Computed values

| Crystal | Symmetry | Case | Theory | Result | measured |
|---|---|---|---|---|---|
| Sr3GeO5 | P4/ncc | - | r2SCAN0 | calculated band gap 5.85 eV | - |
| Ti3Rh2In3 | P-62m | (20-21) surface | r2SCAN | surface energy 1.56 J/m² | - |
| CaHf5O11 | Cmcm | - | r2SCAN | volume 14.2 Å³ per atom | - |
| ZnBe2S3 | Fdd2 | - | r2SCAN+rVV10 | formation energy -1.13 eV per atom | - |
| TiSn2O6 | P42/mnm | - | Boltzmann equation in r2SCAN | share of the lattice thermal conductivity that is tunnelling between modes at 300 K by the Boltzmann equation in r2SCAN 2.84 %; ratio of the lattice thermal conductivity in r2SCAN at 300 K in the best direction to that in the worst 1.19; lattice thermal conductivity in r2SCAN at 300 K in the worst direction 17.65 W/(m K); mean width of the phonons, as a share of their frequency, in r2SCAN at 300 K 1.4 %; mean lattice thermal conductivity at 300 K by the Boltzmann equation in r2SCAN 18.79 W/(m K) | - |
| Tm2Ni2In | P4/mbm | - | r2SCAN | formation energy -0.56 eV per atom | - |
| LuMoO4 | I41/a | - | r2SCAN | largest atomic moment 0.45 μB; magnetisation 0.00 T; lead of parallel spins over the best other order -3 meV per magnetic atom | - |
| GaVO4 | Cmcm | wavelength: 168 | HSE06 with independent particles | absorption coefficient at 168 nm on HSE06's bands 79.72 per μm; electronic permittivity by independent particles on HSE06's bands 4.04; Abbe number on HSE06's bands 29.8 | - |
| Zr2Fe2Ni5 | C2/m | - | r2SCAN | formation energy -0.29 eV per atom | - |
| CaAg2SiSe4 | I222 | - | r2SCAN+rVV10 | density 5.23 g/cm³; energy above competing phases 42 meV/atom; cohesive energy 3.81 eV/atom | - |
| β′-MoO3 | - | - | HSE06 | calculated band gap 2.83 eV | MoO3 (Pnma): optical gap = 3.05 eV (approximate) |
| Ba3Ir | Pnma | (031) surface | r2SCAN | surface energy 0.28 J/m² | - |
| BaV13O18 | P-1 | - | r2SCAN+U | shear modulus 82 GPa; Young's modulus 209 GPa | - |
| Zr2SbO2 | I4/mmm | - | Ziman's formula (on r2SCAN's electron-phonon coupling, with PBEsol's spin-orbit correction) | rise of the phonon-limited resistivity with temperature at 300 K in r2SCAN, with any correction for spin-orbit coupling 0.407 % per K | - |
| Mn2FeB2 | P4/mbm | - | r2SCAN | depth of absorption at 30.4 nm by TDDFT 24.4 nm; depth of absorption at 58.4 nm by TDDFT 6.0 nm; reflectance at 30.4 nm by TDDFT 0.81 %; reflectance at 58.4 nm by TDDFT 29.3 % | - |
| BiZn2VO6 | P-1 | - | HSE06 | calculated band gap 4.04 eV | band gap = 2.4 eV (powder, diffuse reflectance) |
| Zn3BeTe4 | P-43m | - | r2SCAN0, of the electrons alone, at long wavelengths | birefringence 0.000; refractive index 2.611 | - |
| Ba2InSbO6 | Fm-3m | - | r2SCAN | lattice thermal conductivity in its best direction at 300 K by the Boltzmann equation in r2SCAN 5.27 W/(m K) | - |
| Sc3Ni2In3 | P-62m | - | r2SCAN | formation energy -0.54 eV per atom | - |
| TlIBr2 | R-3m | - | DD-r2SCANH with spin-orbit coupling | excess of the least direct gap over the band gap by DD-r2SCANH 0.49 eV | - |
| Pd5Cd2In | I4/mmm | (114) surface | r2SCAN+rVV10 | work function 4.67 eV | - |
| triclinic NiV2O6 | - | - | HSE06, on the structure from r2SCAN+U, of the electrons alone, at long wavelengths | refractive index in HSE06 2.242; birefringence in HSE06 0.175 | - |
| LaIn3 | Pm-3m | - | r2SCAN+rVV10 | density 7.55 g/cm³; energy above competing phases 9 meV/atom; cohesive energy 3.64 eV/atom; states at Fermi level 0.57 per eV per atom | - |
| YAgO2 | P63/mmc | - | HSE06 | calculated least direct gap 4.35 eV | - |